Calculated properties

1. Ni1 Sn1 Yb1 (Pnma): r²SCAN+rVV10 bulk modulus 87 GPa
2. Ca1 Mn1 O4 Sr1 (I4mm): r²SCAN bulk modulus 148 GPa
3. CrCoPt2 (P4/mmm): r²SCAN bulk modulus 198 GPa
4. copper(II) chromate (Cmcm): r²SCAN+U bulk modulus 82 GPa
5. Ni15 O48 Pd1 Sr16 (Cm): r²SCAN+U bulk modulus 95 GPa
6. Fe1 Ga3 Mn2 (Cmce): r²SCAN bulk modulus 113 GPa
7. Hf2 N1 Zr1 (Cmmm): r²SCAN bulk modulus 143 GPa
8. Fe1 Re2 Si1 (Imm2): r²SCAN bulk modulus 288 GPa
9. FeB-type hafnium monosilicide: GGA-PBEsol bulk modulus 160 GPa
10. Au1 Sn1 Y1 (P6₃mc): r²SCAN+rVV10 bulk modulus 91 GPa
11. HfNCl (R-3m): r²SCAN+rVV10 bulk modulus 59 GPa
12. Sn1 V1 Zr1 (I4/mmm): r²SCAN bulk modulus 109 GPa
13. Ag1 Mo1 O6 P1 (P2₁/c): r²SCAN bulk modulus 72 GPa
14. CdHf4N3 (P63/mmc): r²SCAN bulk modulus 190 GPa
15. C3 N2 Zr5 (R3̄m): r²SCAN bulk modulus 243 GPa
16. B20-type manganese monogermanide: r²SCAN bulk modulus 78 GPa [measured: bulk modulus 106 GPa (cubic B20, powder, neutron diffraction under pressure)]
17. K2AuGa (P4/nmm): r²SCAN+rVV10 bulk modulus 13 GPa
18. Ac3InSe6 (Cmc21): r²SCAN+rVV10 bulk modulus 49 GPa
19. Gd8Lu7RhO24 (P-1): r²SCAN bulk modulus 164 GPa
20. Hf6 N1 (P3̄1m): GGA-PBEsol bulk modulus 132 GPa
21. Tb5 Te4 Tl1 (I4/m): r²SCAN bulk modulus 63 GPa
22. Cu3 Ga2 Sr1 (Cmcm): r²SCAN bulk modulus 77 GPa
23. La1 Pd5 (P6/mmm): r²SCAN bulk modulus 140 GPa
24. F8 Na2 Zn3 (C2/m): r²SCAN bulk modulus 56 GPa